Crystal, Symmetry, Case, measured, Theory, Result
Gd3AlO6, #36, -, -, PBE0, calculated widest band gap in the vicinity of the Fermi level 6.407 eV; calculated energy separation between the highest filled and lowest empty states 6.407 eV; largest on-site spin moment 6.929 μB
CaH2CdO2Cl2, #156, -, -, r2SCAN meta-GGA, calculated widest band gap in the vicinity of the Fermi level 3.922 eV; calculated energy separation between the highest filled and lowest empty states 3.922 eV
InGaAsSb, #8, -, -, r2SCAN meta-GGA, lattice constant a 16.11 Å; b lattice parameter 4.302 Å; lattice parameter c 10.32 Å; lattice parameter β (conventional cell) 105.9 degrees
Sc8Si4Te3Se, #166, -, -, r2SCAN meta-GGA, cell volume per atom 22.6 A^3/atom
Co3PtAl4, #146, -, -, PBEsol+DMFT, highest long-lived on-site d-electron moment in the paramagnetic (PM) phase 0.315 μB; largest instantaneous d-electron local moment 1.374 μB; quasiparticle mass enhancement 1.545
Ca4Al5NiO13, #112, intermediate pair, -, HSE06 hybrid DFT, calculated widest band gap in the vicinity of the Fermi level 3.595 eV; calculated energy separation between the highest filled and lowest empty states 3.595 eV; net spin magnetic moment per cell 6 μB; largest on-site spin moment 2.089 μB
Sc3Pd12Sb, #123, "C_{i} (q = 0), 32-site supercell, all Δμ = 0 relative to the elemental phases", -, r2SCAN+D3(BJ)-ATM, formation energy 1.73 eV
MgPd7Te2, #69, "S_{Te}, 1/6 substitution", -, r2SCAN meta-GGA, "near-Fermi-level density of states (DOS, window half-width ≈ 0.4 eV) 0.474 states/eV per atom"
Ti2PdS6, #2, "2D sheet, 3 monolayers", -, PET-OMAD-S+D3(BJ) (machine-learned potential), cleaving energy 0.83 J m-2
Ga2S3, -, sheet, -, r2SCAN meta-GGA, electron affinity χ 4.60 eV
Al2BAs3(010) surface, #44, 11.4 Å thin film, -, LAK, ionization energy 4.88 eV
skippenite (Bi2Se2Te), #166, "Li_{Bi}, 1/14 substitution", "undoped Bi2Se2Te (alloy, R-3m): band gap 0.25 eV (ARPES at 10-80 K)", sX-LDA, calculated widest band gap in the vicinity of the Fermi level 1.127 eV